Experimentally, Ta2O5 (Amm2) has a band gap of 4.0 eV (powder, diffuse reflectance). According to HSE06@PBE, B-Ta2O5 [C2/c] has a calculated smallest valence-to-conduction band gap at the same k-point of 5.239 eV.
As measured, unstrained Ba2InSe5Y (Cmc21) has a band gap of 2.31 eV (powder, diffuse reflectance). According to optB88-vdW, orthorhombic Ba2InSe5Y [#36] (biaxially strained by +3% in the (001) plane) has a calculated smallest valence-to-conduction band gap at the same k-point of 0.984 eV.
According to HSE06@PBE, monoclinic ordered Si0.25Ge0.75O2 [#5] (biaxially strained by -1.6% in the (010) plane) has a calculated smallest valence-to-conduction band gap at the same k-point of 5.506 eV.
In experiments on BaSrTi2O6 (alloy, Pm-3m), the smallest direct gap is 3.96 eV (film, optical transmittance). At the DFT-PBE level, orthorhombic BST50 (BaSrTi2O6) [#38] ([001] axis strained uniaxially by -4.5%) shows a calculated smallest valence-to-conduction band gap at the same k-point of 1.826 eV.
When unstrained BaTiO3 (tetragonal, P4mm) is measured, the smallest direct gap is 3.13 eV (single crystal, 298 K, from k^2 extrapolation, optical absorption edge). According to GW (G₀W₀@PBEsol), tetragonal barium titanate [#99] (+1.5% (001) biaxial strain, out-of-plane dimension fixed) has a calculated smallest valence-to-conduction band gap at the same k-point of 3.679 eV.
According to DFT-PBE, trigonal CdPbSe2 [#156] has a calculated smallest valence-to-conduction band gap at the same k-point of 1.482 eV.
According to RPBE, Mg3ZnO4 [Pm-3m] has a calculated smallest valence-to-conduction band gap at the same k-point of 3.044 eV.
At the r2SCAN+D4 level, rhombohedral AlGa4InP6 [#146] shows a calculated smallest valence-to-conduction band gap at the same k-point of 1.730 eV.
According to PBE0@PBE, a freestanding sheet of calcium bromide (CaBr2) (same cell size and shape as PbBr2) has a calculated smallest valence-to-conduction band gap at the same k-point of 7.022 eV.
At the DFT-PBE level, trigonal ordered WS1.25Se0.75 [#156] (biaxially strained by -2% in the (0001) plane) shows a calculated smallest valence-to-conduction band gap at the same k-point of 1.532 eV.
According to r2SCAN+rVV10, trigonal ordered In0.5Al0.5Sb [#156] (+5.4% [11-20]/[0001] shear strain) has a calculated smallest valence-to-conduction band gap at the same k-point of 0.847 eV.
When Mg0.5Zn0.5O (alloy, P63mc) is measured, the band gap is 4.5 eV (film). According to mBJ, monoclinic ordered Mg0.5Zn0.5O [#6] has a calculated smallest valence-to-conduction band gap at the same k-point of 3.539 eV.
At the revPBE level, GeSi2N4 [P21/m] shows a calculated smallest valence-to-conduction band gap at the same k-point of 3.979 eV.
According to DFT-PBE, sinoite (disilicon dinitride oxide) (+3% [010] uniaxial strain, lateral dimensions fixed) has a calculated smallest valence-to-conduction band gap at the same k-point of 4.727 eV.
According to DFT-r2SCAN, trigonal In4SSeTe2 [#156] (biaxially strained by +1.5% in the (0001) plane) has a calculated smallest valence-to-conduction band gap at the same k-point of 0.415 eV.
At the GFN1-xTB (tight binding) level, monoclinic ordered Si0.5Ge0.5 [#8] shows a calculated smallest valence-to-conduction band gap at the same k-point of 0.479 eV.
At the r2SCAN+D3(BJ)-ATM level, Cs2SnF6 [Fm-3m] shows a calculated smallest valence-to-conduction band gap at the same k-point of 6.814 eV.
According to DFT-HSE06, rhombohedral HgSeTeZn [#160] (biaxially strained by -2% in the (10-10) plane) has a calculated smallest valence-to-conduction band gap at the same k-point of 0.558 eV.
According to DFT-PBE, trigonal Mg2O3Zn [#164] has a calculated smallest valence-to-conduction band gap at the same k-point of 3.013 eV.
Experiment gives unstrained HfO2 (monoclinic, P21/c) a smallest direct gap of 5.61 eV (powder, 300 K, diffuse reflectance). According to PBE0@PBE, monoclinic HfO2 [P21/c] (+5.4% shear strain between [001] and [010]) has a calculated smallest valence-to-conduction band gap at the same k-point of 6.714 eV.
At the PBE0@PBE level, trigonal Al4SSeTe2 [#156] (+1.6% (0001) biaxial strain, out-of-plane dimension fixed) shows a calculated smallest valence-to-conduction band gap at the same k-point of 2.296 eV.
Experimentally, ZrTiO4 (alloy, Pbcn) has a band gap of 3.65 eV (diffuse reflectance at room temperature). At the DFT-HSE06 level, ZrTiO4 [Pmma] shows a calculated smallest valence-to-conduction band gap at the same k-point of 3.730 eV.
Experimentally, InS (Pnnm) has a smallest direct gap of 2.58 eV (orthorhombic, single crystal, 10 K, optical absorption). According to DFT-PBE, orthorhombic indium monosulfide (InS) [#58] (relaxed from P21/c) has a calculated smallest valence-to-conduction band gap at the same k-point of 1.777 eV.
At the rev-vdW-DF2 level, monoclinic GeS2Sc2Te2 [#8] (under an applied pressure of 4 GPa) (remark: doubtful: the gap is so narrow that the bands may be crossed or inverted) shows a calculated smallest valence-to-conduction band gap at the same k-point of 0.139 eV.